Computed values

Within PBEsol, stishovite (SiO2) (No. 136) (+2.4% axial strain in the [110] direction) (remark: without LO-TO splitting) is found to have an ω_max(Γ) of 904 cm⁻¹. In the lab, unstrained SiO2 (P42/mnm) shows a highest zone-centre phonon of 966.2 cm⁻¹ (Raman).

Within MACE-MPA-0 (machine-learned potential), Au1 Mg1 Pb8 (No. 21) (remark: without LO-TO splitting) is found to have an ω_max(Γ) of 196 cm⁻¹.

Al5 B3 N8 (No. 6) was studied in SevenNet-0 (machine-learned potential) (remark: without LO-TO splitting), where its ω_max(Γ) equals 938 cm⁻¹.

Al3 Cr1 (No. 221) (with the lattice vectors of CrIr3) was studied in MACE-MPA-0 (machine-learned potential) (remark: without LO-TO splitting), where its ω_max(Γ) equals 340 cm⁻¹.